DFT results

Compound & Symmetry & Case & Functional & Remark & Result & experimental value \\
\hline
CrCoGe & P6_3/mmc & - & r2SCAN & doubtful & volume 12.6 Å³/atom & volume 12.43 Å³/atom (300 K, diffraction) \\
Cd2Hg3S3Se2 & R-3m & - & r2SCAN & - & volume 21.9 Å³/atom & - \\
Ni2CoCuIn2 & P3m1 & +3% biaxial strain in the (0001) plane & PBEsol & - & magnetic moment 0.14 μB/atom & - \\
Zr2MnIr2CuAl2 & Fmm2 & +2.25% biaxial strain in the (100) plane & r2SCAN & - & longest distance from Ir to its first shell of neighbours 3.276 Å; strain normal to the (100) plane -1.831 % & - \\
PdCu & R-3m & at 6 GPa & BLYP & - & density of states within about 0.2 eV of the Fermi level 0.488 states/eV per atom; mean Fermi velocity 6.003 10⁵ m/s & - \\
Pd2PtC2 & C2 & on the lattice of Pd2PtB2 & mBEEF & - & calculated band gap 0.00 eV & - \\
HfTi2Pt4Sb4 & C2 & - & HSE06 & - & calculated band gap 1.36 eV & - \\
Al2GeS & I-42d & - & TASK & - & hole mass (harmonic mean over directions) 0.569 m_e; median energy of the optical transitions 5.245 eV & - \\
RbSc5Te8 & C2/m & -1% uniaxial strain along [100] & HSE06 & - & calculated smallest direct gap 1.276 eV & - \\
CoNi4Ru2Al4 & P3m1 & +0.75% shear strain between [11-20] and [1-100] & MACE-MPA-0 (machine-learned potential) & - & energy relative to the unstrained cell 0.119 meV/atom; shear stress 0.393 GPa & - \\
WMo2TiSe8 & P3m1 & - & LDA & - & density of states within about 0.4 eV of the Fermi level 0.167 states/eV per atom & - \\
PbCO3 & Pmmn & at 8 GPa & HSE06+BSE & - & binding energy of the lowest direct exciton 0.719 eV; refractive index at 589 nm with excitons 2.309 & PbCO3 (cerussite, Pnma) at ambient pressure: refractive index 2.08 (at 589 nm) \\
Mn2Fe5Pd & Imm2 & - & PBEsol & not the ground state & volume 10.8 Å³/atom & - \\
GeSc4Se7 & P-3m1 & +2.25% uniaxial strain along [11-20] & rev-vdW-DF2 & - & energy relative to the unstrained cell 3.038 meV/atom; uniaxial stress, positive in tension 1.834 GPa & - \\
In5P3As2 & C2 & - & HSE06 & - & calculated band gap 0.98 eV & In5P3As2 (alloy, F-43m): band gap 0.93 eV (film, 4 K, photoluminescence) \\
TiNbRh6In4 & Pmmm & - & r2SCAN & - & density 10.37 g/cm³; mean distance to the nearest neighbour 2.714 Å & - \\